DFT results

As<sub>3</sub>Ba<sub>2</sub>Ta [Cmcm] | r²SCAN+rVV10 | density ρ 6.68 g/cm3 | energy above the lowest-energy combination of other phases -17 meV/atom | E<sub>coh</sub> 4.77 eV atom⁻¹ | DOS at E<sub>F</sub> 0.32 per eV per atom
HgB18As4P16 [P-42m] | r²SCAN | density ρ 3.92 g/cm3 | energy above the lowest-energy combination of other phases 28 meV/atom | E<sub>coh</sub> 4.92 eV atom⁻¹
O<sub>6</sub>RbThTi<sub>2</sub> [Pm-3m] | r²SCAN | modulus of rigidity 95 GPa | Young's modulus (Y) 243 GPa
AgMg<sub>8</sub>Ni<sub>15</sub>O<sub>24</sub> [Cm] | r²SCAN+U | bulk elastic modulus 192 GPa
Bi<sub>3</sub>GeMoO<sub>12</sub>V [P2<sub>1</sub>/m] | HSE06 | theoretical bandgap 3.8 eV
CaI<sub>12</sub>PtSc<sub>6</sub> [R-3] | HSE06 | theoretical bandgap 1.4 eV
CaHf<sub>2</sub>S<sub>6</sub>Sn [C2/m] | r²SCAN+rVV10 | bulk elastic modulus 45 GPa
Cu<sub>2</sub>S<sub>4</sub>SiSr [P3<sub>1</sub>21] | HSE06 | theoretical bandgap 3.3 eV [expt.: band gap = 3.04 eV (powder, 295 K, diffuse reflectance)]
PtTe [P-3m1] | r²SCAN+D4 | mean atomic volume 25 Å³/atom [expt.: PtTe (P63/mmc): volume = 19.93 Å³/atom (diffraction)]
CdHg<sub>5</sub>Nb<sub>3</sub>Ta<sub>18</sub>Ti<sub>3</sub> [Cmm2], (001)-oriented surface | r²SCAN | surface energy per unit area 0.8 J m-2
BCa<sub>4</sub>Ga<sub>5</sub>Hf<sub>2</sub>La<sub>2</sub>O<sub>28</sub>Si<sub>4</sub> [C2] | HSE06 | mean atomic volume 12 Å³/atom
S<sub>25</sub>Ti<sub>23</sub> [Pm] | r²SCAN | ΔE<sub>f</sub> -1.6 eV atom⁻¹